First-principles data

LDA predicts that K2MgZrSe3S (#12) (C2/m order with 44% unlike pairs) (remark: doubtful: it includes the strain energy of another functional's geometry) has a formation energy of -1.50 eV per atom.
GGA-PBEsol predicts that Ga3InAs4 (#156) has a formation energy of -0.25 eV per atom.
r²SCAN gives AmSb (americium antimonide) (#166) a formation energy of -0.99 eV per atom.
SevenNet-l3i5 (machine-learned potential) predicts that CsInSnF6 (#149) has a formation energy of -2.50 eV per atom.
optB88-vdW predicts that Ti2Fe3Al (#123) (remark: doubtful: it includes the strain energy of another functional's geometry) has a formation energy of -0.43 eV per atom.
GGA-PBEsol predicts that HfPt (#51) has a formation energy of -1.01 eV per atom. In experiments on HfPt (Cmcm), the formation enthalpy is -226 kJ/mol (experimental value quoted from Gachon et al.).
PET-OMat-S (machine-learned potential) predicts that Gd3In3Si (#44) has a formation energy of -0.46 eV per atom.
r2SCAN+rVV10 predicts that VPt2S4Te2 (#12) (remark: doubtful: it includes the strain energy of another functional's geometry) has a formation energy of -0.51 eV per atom.
LDA gives Pt2Ag (#63) (remark: doubtful: it includes the strain energy of another functional's geometry) a formation energy of 0.09 eV per atom.
SevenNet-0 (machine-learned potential) gives Ca4Cu2S5O (#12) a formation energy of -1.49 eV per atom.
rVV10 gives C6H17AsN2O5 (#2) (remark: doubtful: the cell isn't fully relaxed) a formation energy of -0.48 eV per atom.
r2SCAN+rVV10 gives Sc2Se2Te (#160) a formation energy of -1.74 eV per atom.
LDA predicts that Ag2HfTeO6 (#225) (remark: doubtful: it includes the strain energy of another functional's geometry) has a formation energy of -1.66 eV per atom.
r²SCAN gives Ag7Ni3 (#12) a formation energy of 0.14 eV per atom.
HSE06 gives MnPt4Ni4 (I4/mmm) (remark: doubtful) a formation energy of -0.37 eV per atom.
TPSS predicts that SiC (silicon carbide) (#156) (remark: doubtful: it includes the strain energy of another functional's geometry) has a formation energy of 0.43 eV per atom. In the lab, SiC (phase not stated) shows a formation enthalpy of -65.3 kJ/mol (298 K, marked uncertain).